[GFN1-xTB (tight binding)] NbWS4 (P-6m2), +1% uniaxial strain along [11-20]: average volume per atom = 16.9 Å³/atom
[r2SCAN] AlGaP₂ (P3m1, trigonal): average volume per atom = 20.4 Å³/atom
[PBEsol] Ge₃P₄ (Fd3̄m, cubic): average volume per atom = 19.2 Å³/atom
[PBEsol] rock-salt InSb, (001)-plane biaxial strain: +1%: average volume per atom = 27.9 Å³/atom; vs observed: unstrained InSb (F-43m): volume = 33.98 Å³/atom (diffraction)
[PBEsol] aktashite (Hg₃Cu₆As₄S₁₂), ε_[0001] = -1.5%, uniaxial: average volume per atom = 19.7 Å³/atom; vs observed: unstrained Hg3Cu6As4S12 (R3): volume = 20.31 Å³/atom (diffraction)
[PBEsol] Pt₃Ge (Fm3̄m, cubic), under 15 GPa pressure: average volume per atom = 14.4 Å³/atom
[PET-MAD-S 1.6 (machine-learned potential)] α-Ta5Si3 (I4/mcm), -0.5% biaxial strain in the (110) plane: average volume per atom = 15.6 Å³/atom; vs observed: unstrained Ta5Si3 (I4/mcm): volume = 15.76 Å³/atom (diffraction)
[GFN1-xTB (tight binding)] SiC (P6₃/mmc, hexagonal): average volume per atom = 9.6 Å³/atom; vs observed: SiC (24-layer polytype, R3m): volume = 10.37 Å³/atom (diffraction)